Simulation summary

Experimentally, FeSi (phase not stated) has a saturation moment per atom of 0.1 μB (5 K, disordered alloy, per Fe atom, magnetisation measurements). According to r2SCAN meta-GGA, FeSi (P2₁/c, #14) has a net magnetization of 0.00 μ_B/atom.
At the r²SCAN+U+rVV10 level, CsMnCl₃ (P6₃/mmc, #194) shows a net magnetization of 0.00 μ_B/atom.
At the r2SCAN meta-GGA level, SrNi (P6₃/mmc, #194) shows a net magnetization of 0.04 μ_B/atom.
According to r²SCAN+rVV10, Mn₂GeTe₃ (Pmn2₁, #31) has a net magnetization of 0.00 μ_B/atom.
When FeCl2 (R-3m) is measured, the saturation moment per atom is 1.467 μB (single crystal, in a saturating field, 4.2 K, saturation magnetisation above the metamagnetic transition). According to DFT (PBE), FeCl2 (R-3) has a net magnetization of 0.44 μ_B/atom.
At the r²SCAN+U level, spinel ZnFe2O4 (Fd-3m) shows a net magnetization of 0.00 μ_B/atom.
At the DFT (PBE) level, Cs2ThI6 (Fm-3m) shows a net magnetization of 0.00 μ_B/atom.
According to r2SCAN meta-GGA, RbCaRh₄P₄ (P4/mmm, #123) has a net magnetization of 0.00 μ_B/atom.